Cr5O8 (space group C2/m), transition: Curie by PBE force theorem => Curie-Weiss temperature by the force theorem -149 K, magnon bandwidth by the force theorem 178 meV, spin-wave stiffness by the force theorem 139 meV Å²
ordered Rb0.5K0.5MgF3 (space group Fm-3m, cubic) by DD-r2SCANH with spin-orbit coupling => excess of the least direct gap over the band gap by DD-r2SCANH 0.00 eV
Rb2ScSbSe4 (space group P2/m) by HSE => calculated band gap 1.81 eV
Sr3WN3 (space group P6_3/m, hexagonal) by GGA-PBEsol => density 5.73 g/cm³, states at Fermi level 0.19 per eV per atom
TiV2GeSi (space group I4/mmm, tetragonal) by r²SCAN => magnetic moment 0.00 μB per atom
BaBe2O3 (space group P6/mmm, hexagonal) by HSE => calculated band gap 3.53 eV
Na4BeN2 (space group R-3m, rhombohedral) by r²SCAN => formation energy -0.25 eV per atom
U2TiO6 (space group C2/c, monoclinic) by r2SCAN+U => volume 12.8 Å³ per atom
Zr2MnIrSi2 (space group Pmc2_1, orthorhombic) by r²SCAN => density 8.35 g/cm³, energy above competing phases -15 meV/atom, cohesive energy 6.18 eV/atom, states at Fermi level 0.45 per eV per atom
SrFe2Si2O8 (space group P-3) by r2SCAN+U => density 3.36 g/cm³, energy above competing phases 37 meV/atom
NbW2O3 (space group P4/mmm, tetragonal) by r²SCAN => shear modulus 123 GPa, Young's modulus 324 GPa
KPbF3 (space group Cmc2_1, orthorhombic) by PBE0 => volume 19.5 Å³ per atom
Sr2CoO4 (space group I4/mmm) by r2SCAN+U (remark: the magnetic order is undecided) => largest atomic moment 2.51 μB, magnetisation 0.00 T, size of the spin polarisation at Fermi level 0.0 %, lead of parallel spins over the best other order -2 meV per magnetic atom
NaMoO3 (space group P-1), element: Li by r2SCAN+U => largest strain on filling it with Li 5.4 %, mean voltage of filling it with Li 2.11 V, capacity on filling it with Li 79 mAh/g
Sr2CaWO6 (space group I4/m) by r2SCAN+rVV10 => volume 13.7 Å³ per atom; vs experimental value: Sr2CaWO6 (P21/c): volume 13.84 Å³/atom (293 K, diffraction)
ThZrMn4 (space group Cmc2_1, orthorhombic) by r²SCAN => largest atomic moment 3.54 μB, magnetisation 0.62 T, size of the spin polarisation at Fermi level 1 %, lead of parallel spins over the best other order -108 meV per magnetic atom
RbK2TbV2O8 (space group P-3m1, trigonal) by r2SCAN+rVV10 (remark: 4f moments left out) => magnetic moment 0.00 μB per atom
Th2GeO6 (space group Ccce, orthorhombic) by HSE => band gap by HSE06 6.09 eV
Sr3Co2O6 (space group Immm, orthorhombic) by r²SCAN => volume 13.4 Å³ per atom
SrAuOBr (space group Cmcm, orthorhombic) by GGA-PBE => formation energy -1.58 eV per atom
LiOCN (space group Cm, monoclinic) by GGA-PBE => shear modulus 11 GPa, Young's modulus 28 GPa
K2Si5S11 (space group P1), gap: HSE06, wavelength: 589, thickness: 500 by an independent-particle absorption spectrum (r2SCAN+rVV10, shifted to HSE06's gap) => calculated height of the onset of absorption above the band gap 0.18 eV, refractive index at 589 nm 2.29, birefringence at 589 nm 0.045
Na5LiBi3 (space group C2, monoclinic) by r²SCAN => magnetic moment 0.00 μB per atom
Cs2CdFeO4 (space group I-4) by r2SCAN+U => largest atomic moment 3.14 μB, magnetisation 0.00 T, lead of parallel spins over the best other order -2 meV per magnetic atom